Simulation summary

[PET-OMat-S (machine-learned potential)] monoclinic SnSi₂GeO₈ (C2, #5), +2.4% axial strain in the [010] direction (remark: without LO-TO splitting): maximum zone-center phonon frequency (no LO-TO splitting) = 1061 cm^-1
[PBE] wurtzite InN (P63mc) (remark: without LO-TO splitting): maximum zone-center phonon frequency (no LO-TO splitting) = 540 cm^-1; vs expt.: InN (F-43m): highest zone-centre phonon 457 cm⁻¹ (film, Raman scattering)
[RPBE] trigonal Zn₂SSe (P3m1, #156), biaxial ε_∥ = +2%, (0001) plane (remark: without LO-TO splitting): maximum zone-center phonon frequency (no LO-TO splitting) = 268 cm^-1
[PBE] WMoS2Se2, sheet (remark: without LO-TO splitting): maximum zone-center phonon frequency (no LO-TO splitting) = 398 cm^-1